DFT results

## K₂Mo₂O₇ (potassium dimolybdate) [#2]
HSE06 hybrid DFT results
computed VBM–CBM gap: 5.06 eV

## Sn₃NaK₃Se₈ [#125], cell and ions relaxed in r2SCAN+rVV10
an optimally tuned hybrid with spin-orbit coupling results
computed VBM–CBM gap: 3.02 eV
experiment: Sn3NaK3Se8 (tetragonal): band gap 2.2 eV

## orthorhombic barium iodide
HSE06 hybrid DFT results
computed VBM–CBM gap: 4.42 eV

## KAsSe₂ [#9], cell and ions relaxed in r2SCAN+rVV10
G0W0@r2SCAN results
computed VBM–CBM gap: 2.84 eV

## VCu₂RbS₄ [#40]
HSE06 hybrid DFT results
computed VBM–CBM gap: 2.19 eV
experiment: band gap 1.45 eV (optical measurement)

## wurtzite cadmium selenide, cell and ions relaxed in r2SCAN+rVV10
G0W0@HSE06 results
computed VBM–CBM gap: 2.05 eV
experiment: band gap 1.7 eV (hexagonal)

## CuN₃ (copper(I) azide) [#88], with r2SCAN cell and atomic positions
HISS results
computed VBM–CBM gap: 2.80 eV
experiment: band gap 4.17 eV

## h-holmium manganite
PBE0 results
remark: 4f levels left out
computed VBM–CBM gap: 3.42 eV
experiment: optical gap 1.35 eV (powder, absorption edge)